DFT results

AlCu [P-6m2], +2% uniaxial strain along [1-100] | EAM (force field) | volume: 12.9 Å³/atom; vs experimental value: unstrained AlCu (C2/m): volume 14.03 Å³/atom (diffraction)